Simulation summary

## Mo3S5Se [P3m1]
GW (G0W0@HSE06) results
calculated bandgap energy: 1.22 eV

## Na2Ca2PAs [P4mm]
r²SCAN results
formation energy from the elements: -0.89 eV per atom

## ZrGa2 [P6/mmm], +4.5% shear strain between [0001] and [11-20]
r²SCAN results
remark: without LO-TO splitting
maximum zone-center phonon frequency (no LO-TO splitting): 299 1/cm

## Ta2WMoP4 [P3m1]
PET-OMAD-S (machine-learned potential) results
cell volume per atom: 14.8 Å^3/atom

## shandite-type Ni3In2Se2, at 4 GPa
GAM results
cell volume per atom: 17.0 Å^3/atom

## sodium tungstate (Na2WO4) [I-42m]
HSE results
calculated bandgap energy: 6.25 eV

## CGe2Si5 [I-42m], +0.75% shear strain between [110] and [001]
HSE results
calculated bandgap energy: 0.73 eV

## CuRhF4 [Cmmm]
r2SCAN+D3(BJ) results
min. optical phonon freq. at Γ (imag. as negative): -59.69 1/cm

## zinc-blende ZnSe [F-43m], +3.38% shear strain between [110] and [001]
sX-LDA results
calculated E_g (direct): 2.185 eV
experiment: unstrained ZnSe (F-43m): band gap = 2.67 eV (300 K, direct)

## CaAuF5 [P-1], +1% biaxial strain in the (001) plane, other dimensions held
r²SCAN results
average nearest-neighbor distance ⟨d_NN⟩: 1.996 Å
minimum first-shell coordination distance d_min of F: 1.925 Å
d_max from F to its first coordination shell: 2.166 Å

## W2CSi [Pmm2]
GGA-PBEsol results
B_0: 261 GPa

## Pd2InTi [P4/mmm]
PBEsol+DMFT results
largest long-lived d-shell local moment in the paramagnetic state: 0.185 μB
largest instantaneous d-electron local moment: 1.592 μB
QP mass enhancement: 1.171

## Pt3Se2S6 [P1]
r²SCAN results
cell volume per atom: 18.7 Å^3/atom

## Sc2GaN3 [Cmcm]
PET-OMat-S (machine-learned potential) results
formation energy from the elements: -1.28 eV per atom

## TeAsBr [P63mc]
rVV10 results
remark: without LO-TO splitting
maximum zone-center phonon frequency (no LO-TO splitting): 224 1/cm

## B19 VPt [Pmma], +4.5% uniaxial strain along [001]
r²SCAN results
a-axis lattice constant: 4.303 Å
lattice parameter b: 2.668 Å
c lattice constant: 4.993 Å
density ρ: 14.25 g/cc
average nearest-neighbor distance ⟨d_NN⟩: 2.647 Å
minimum first-shell coordination distance d_min of Pt: 2.647 Å
experiment: VPt (Pmma): a = 4.42 Å (on the paper's own axes)

## ordered Ge0.5Si0.5C [R3m], at 20 GPa
HSE12s results
calculated E_g (direct): 2.864 eV

## ZrTi2O6 [Cm]
GGA-PBEsol results
formation energy from the elements: -3.22 eV per atom

## Sr3La2O6 [I4/mmm]
r²SCAN results
density ρ: 4.977 g/cc
average nearest-neighbor distance ⟨d_NN⟩: 2.324 Å
a-axis lattice constant: 4.512 Å
c lattice constant: 20.87 Å
average of the 5 shortest interatomic distances from the La site: 2.300 Å

## PbGe2Si5 [P3m1]
HSE results
calculated bandgap energy: 0.00 eV

## A15 V3Sn [Pm-3n], -1.5% uniaxial strain along [110], other dimensions held
PET-MAD-S 1.6 (machine-learned potential) results
min. optical phonon freq. at Γ (imag. as negative): 81.25 1/cm

## SrInS2Cl [C2/m]
r²SCAN results
electron effective mass m*: 0.35 m_e

## Mo2VN3 [Amm2]
GGA-PBEsol results
density of electronic states g(E) within roughly 0.2 eV on either side of the Fermi level: 0.492 states/eV per atom
shear modulus (VRH average): 222.2 GPa
E_Hill: 555.6 GPa
polarization-averaged intraband plasma energy: 5.576 eV
directionally averaged resistivity–mean free path product: 7.964 10⁻¹⁶ Ω m²
Hill-averaged Poisson ratio: 0.250

## HfZrTiN3 [P-6m2]
GGA-PBEsol results
min. optical phonon freq. at Γ (imag. as negative): 74.50 1/cm
phonon-limited basal-plane resistivity at 300 K: 30.22 μΩ cm
phonon resistivity ρ_ph parallel to c at T = 300 K: 10.75 μΩ cm
λ_ep: 0.343
conduction-electron mean free path at 300 K: 8.655 nm